DFT results

At the r2SCAN level, rhombohedral Zn5SeTe4 in R3m shows a cell volume per atom of 27.4 Å³/atom.
According to SevenNet-l3i5 (machine-learned potential), monoclinic Ga3Al3AsP5 in Cm has a cell volume per atom of 21.2 Å³/atom.
When SrNbO3 (Pnma) is measured, the volume is 13.07 Å³/atom (diffraction). At the PBEsol level, cubic SrNbO3 shows a cell volume per atom of 12.9 Å³/atom.
According to PET-OMat-S (machine-learned potential), trigonal In2NAs in P3m1 has a cell volume per atom of 22.3 Å³/atom.
According to PBE+D3(BJ), monoclinic AlGaCO in Pm has a cell volume per atom of 12.0 Å³/atom.
At the PET-OMat-S (machine-learned potential) level, rhombohedral GaAlSb2 in R3m shows a cell volume per atom of 30.1 Å³/atom.
According to PET-OMAD-S (machine-learned potential), orthorhombic InAl2P3 in Imm2 has a cell volume per atom of 21.9 Å³/atom.
At the PBE level, orthorhombic Hg2ZnTeS2 in Imm2 shows a cell volume per atom of 27.5 Å³/atom.
At the rev-vdW-DF2 level, tetragonal CsSrBrCl2 in P4mm shows a cell volume per atom of 38.5 Å³/atom.
According to PBE, tetragonal La2AgCuSb4 in P-4m2 has a cell volume per atom of 26.1 Å³/atom.
At the PBE+D3(BJ) level, monoclinic TaTiS2Se2 in C2/m shows a cell volume per atom of 19.7 Å³/atom.
According to PBE+D3, rhombohedral CdHgSSe in R3m has a cell volume per atom of 27.4 Å³/atom.
At the r2SCAN level, GaBAl2As2Sb2 in Cm shows a cell volume per atom of 23.1 Å³/atom.
When CdS (F-43m) is measured, the volume is 24.81 Å³/atom (diffraction). According to LDA, zinc-blende cadmium monosulfide in F-43m has a cell volume per atom of 24.0 Å³/atom.
Experimentally, Al2O3 (C2/m) has a volume of 9.37 Å³/atom (diffraction). According to PET-OMAD-S (machine-learned potential), theta-aluminum(III) oxide has a cell volume per atom of 9.4 Å³/atom.
According to PET-OMAD-S+D3(BJ) (machine-learned potential), Sb8Se5S7 in Pm has a cell volume per atom of 23.0 Å³/atom.
At the r2SCAN level, orthorhombic SnSi3Ge4 in Fmm2 shows a cell volume per atom of 23.0 Å³/atom.
According to PBE+D3(BJ), cubic Al4Sb3P in P-43m has a cell volume per atom of 26.8 Å³/atom.
When CrVO4 (Cmcm) is measured, the volume is 11.38 Å³/atom (diffraction). At the PET-OMat-S (machine-learned potential) level, orthorhombic chromium(III) vanadate shows a cell volume per atom of 12.3 Å³/atom.
At the PET-OMAD-S (machine-learned potential) level, triclinic SnGe5Si10 in P1 shows a cell volume per atom of 21.5 Å³/atom.
According to PBEsol, triclinic Zr2HfTiO8 in P1 has a cell volume per atom of 11.2 Å³/atom.
At the SevenNet-0 (machine-learned potential) level, monoclinic Ti2NbN3 in C2/m shows a cell volume per atom of 10.1 Å³/atom.
According to PBEsol, hexagonal ZrWC2 in P-6m2 has a cell volume per atom of 11.5 Å³/atom.
According to PBEsol, BaSrZr2O6 in P4/mmm has a cell volume per atom of 14.4 Å³/atom.